At the PBE+D3(BJ) level, Ga4TeSe2S [P3m1] (P3m1 order with 12% unlike pairs) shows a volume of 24.9 Å³ per atom.

At the PET-OMat-S (machine-learned potential) level, INi₈P [No. 81] shows a volume of 12.5 Å³ per atom.

At the PBE+D3(BJ) level, Nb₃S₇SeW [No. 156] shows a volume of 18.7 Å³ per atom.

At the DFT (LDA) level, Al₃As₈B₅ [No. 6] (at 4 GPa) shows a volume of 15.6 Å³ per atom.

At the DFT-r2SCAN level, HfS₄Ti [No. 11] shows a volume of 19.0 Å³ per atom.

According to DFT-PBEsol, InBiS [P3m1] has a volume of 24.6 Å³ per atom.

When Sc (P63/mmc) is measured, the volume is 24.97 Å³/atom (diffraction). At the PBEsol+SOC level, hcp Sc [No. 194] shows a volume of 23.6 Å³ per atom.

At the MACE-MPA-0 (machine-learned potential) level, BiO₆Sn₂Ta [No. 225] shows a volume of 15.7 Å³ per atom.

As measured, unstrained HfOs (Pm-3m) has a volume of 16.99 Å³/atom (diffraction). According to rev-vdW-DF2, CsCl-type HfOs (-2% (111) biaxial strain) has a volume of 16.5 Å³ per atom.

According to DFT-PBEsol, Bi₂CrV [No. 164] (+0.8% (0001) biaxial strain) has a volume of 21.9 Å³ per atom.

At the DFT-PBE level, Co₂NiRuSi₈ [No. 160] (uniaxial [1-100] strain of -1%) shows a volume of 13.5 Å³ per atom.

As measured, BN (F-43m) has a volume of 5.91 Å³/atom (diffraction). According to optB88-vdW, w-BN has a volume of 6.0 Å³ per atom.